First-principles data

Task: estimate the PBEsol result for lanthanum cuprate (La<sub>2</sub>CuO<sub>4</sub>) (Fmmm).
Answer: lattice constant a 5.600 angstrom, b 5.605 angstrom, unit cell dimension c 12.49 angstrom, volumetric mass density 6.868 g/cc, mean nearest-neighbour (NN) spacing 2.194 angstrom and mean nearest-neighbour (NN) distance of copper for a coordination number of 4 1.981 angstrom
Experiment gives it a = 5.365, b = 5.409, c = 13.17 Å (diffraction, on the paper's own axes). Experiment gives La2CuO4 (Cmce) a density of 7.03 g/cm³ (single crystal, annealed in N2).

Task: estimate the PET-OMAD-S (machine-learned potential) result for ordered TaAs<sub>0.5</sub>P<sub>0.5</sub> (Amm2).
Answer: Hill-averaged shear modulus G<sub>H</sub> 106.2 GPa, VRH Young's modulus 266.8 GPa, ω<sub>max</sub>(Γ) of the simulation cell 375.1 cm-1 and mixing enthalpy with respect to P63/mmc TaAs and P63/mmc TaP 1.851 meV atom⁻¹